Calculated properties

We ran SevenNet-0 (machine-learned potential) on TiVIr6 (P-6m2) and found that its cell volume per atom is 14.4 Å^3/atom.
When Fe2CuAuO4 (No. 187) is calculated with r2SCAN, the cell volume per atom is 11.9 Å^3/atom.
We ran MACE-MPA-0 (machine-learned potential) on Mn2NdBaO5 (No. 123) and found that its cell volume per atom is 14.4 Å^3/atom.
When Al3AgIrCo (No. 139) is calculated with r2SCAN, the cell volume per atom is 13.8 Å^3/atom.
When Cr2BaO5 (No. 59) is calculated with HSE06, the cell volume per atom is 14.2 Å^3/atom.
In the lab, CaO (Fm-3m) shows a volume of 13.92 Å³/atom (300 K, diffraction). When CaO (No. 194) is calculated with PET-MAD-S 1.6 (machine-learned potential), the cell volume per atom is 13.8 Å^3/atom.
When Bi2Ca4O (No. 139) (+1.5% axial strain in the [100] direction) is calculated with HSE06, the cell volume per atom is 26.8 Å^3/atom.
We ran PET-OMat-S (machine-learned potential) on PtPdB (No. 10) (+1.5% (001) biaxial strain) and found that its cell volume per atom is 13.2 Å^3/atom.